DFT results

With GLLB-SC, we obtain for BiIn2GaSe6 in R3 (+5.4% shear strain between [11-20] and [0001]) (remark: doubtful) a hole effective mass (harmonic mean over directions) of 0.630 m₀.
Calculations on TiPtSi2 in Pmma with DFT-PBE yield a DOS within ~0.4 eV of E_F of 0.546 states/eV per atom.
With MACE-MPA-0 (machine-learned potential), we obtain for Ti2RhCu in P4/mmm, #123 a modulus of rigidity (Hill average) of 25.40 GPa, a modulus of elasticity (Hill average) of 71.95 GPa, an elastic modulus C11 of 151.7 GPa, an elastic modulus C12 of 146.4 GPa, an elastic modulus C13 of 136.4 GPa and an elastic modulus C33 of 152.5 GPa.
With vdW-DF-cx, we obtain for Re3MoO12 in I4mm, #107 (at p = 6 GPa) (remark: doubtful) a DOS within ~0.4 eV of E_F of 0.182 states/eV per atom.
With DFT (LDA), we obtain for TaMoS2Te2 in P3m1 (remark: doubtful: it includes the strain energy of another functional's geometry) a ΔH_f of -0.65 eV per atom.
Calculations on lead(II) sulfide (PbS) in P6_3mc, #186 with mBJ yield a computed min. direct gap of 2.148 eV. In experiments on PbS (rocksalt, Fm-3m), the smallest direct gap is 0.41 eV (300 K).
With SevenNet-l3i5 (machine-learned potential), we obtain for NaKNb2O6 in R3, #146 a ΔH_f of -2.42 eV per atom.
With r2SCAN+D3(BJ), we obtain for MnC2O6 in P2_1/c, #14 a length of lattice vector a of 4.705 Å, a length of lattice vector b of 6.711 Å, a cell parameter along the c axis of 7.719 Å, a ρ of 2.421 g/cc, a mean nearest-neighbor separation of 1.351 Å and an interaxial angle β in the conventional cell of 100.0 deg.
With DFT-PBE, we obtain for B2 RhIn a DOS within ~0.2 eV of E_F of 0.575 states/eV per atom and a mean magnitude of the group velocity on the Fermi surface of 3.765 10⁵ m/s.
Calculations on Ga2YBN4 in Cm, #8 with DFT-PBE yield a computed bandgap energy of 1.17 eV.
Calculations on TiSi2O6 in C2, #5 (+1% (100) biaxial strain) with DFT-PBE yield a volume per atom of 14.8 Å³ per atom.
With DFT-PBEsol, we obtain for a two-dimensional structure of HfZrVSe6 (isotropic in-plane strain of +1%) a net magnetization of 0.22 μB/atom.
Calculations on Ni3PdSi4 in Pm, #6 ([010] axis strained by +2.4%, remaining dimensions unchanged) with DFT-PBEsol yield a DOS within ~0.2 eV of E_F of 0.282 states/eV per atom, an E_strain of 5.029 meV/atom and a longitudinal stress in uniaxial tension (+) or compression (−) of 5.588 GPa.
With CHGNet 0.3.0 (machine-learned potential), we obtain for thallium(I) fluoride (TlF) in F-43m, #216 a volume per atom of 30.0 Å³ per atom. Experimentally, TlF (Pma2) has a volume of 21.63 Å³/atom (diffraction).
With PBE+D3(BJ), we obtain for AsTaF8 in Cmmm (at 2 GPa) (remark: doubtful) a hole effective mass (harmonic mean over directions) of 2.177 m₀.
With DFT-PBEsol, we obtain for ZrNbCN in P4/mmm (+1% biaxial strain in the (001) plane) a volume per atom of 11.7 Å³ per atom.
With DFT-HSE06, we obtain for a sheet of BiAsTa2O4S4 (on the lattice of BiPTa2O4S4) (remark: doubtful) an ionization potential (IP) of 6.87 eV.
With PET-OMAD-S (machine-learned potential), we obtain for Y6ScGaN8 in C2/m, #12 a bulk modulus of 168 GPa.
Calculations on Zr2TiMoSi8 in P2, #3 (-1% strain applied along the [100] axis) with DFT-PBE yield a volume per atom of 15.1 Å³ per atom.
Calculations on Pd2Ni2AuIn5 in Pm, #6 (+2% (001) biaxial strain) with LAK (remark: doubtful) yield a DOS within ~0.2 eV of E_F of 0.377 states/eV per atom.
With DFT-PBE, we obtain for KTO (KTaO3) in Pm-3m, #221 (+1.6% (001) biaxial strain) an E_strain of 8.926 meV/atom and an average in-plane stress (tensile positive) of 6.750 GPa.
Calculations on Zn2SeTe in R-3m, #166 with PET-OMAD-S (machine-learned potential) yield a lowest Γ-point phonon frequency excluding acoustic modes (imaginary reported as negative) of 18.22 1/cm.
Calculations on Ge4Sn in I-4m2, #119 with PET-OMat-S (machine-learned potential) yield a ΔH_f of 0.03 eV per atom.
With WC, we obtain for SrAuSi3 in I4mm, #107 a DOS within ~0.2 eV of E_F of 0.256 states/eV per atom.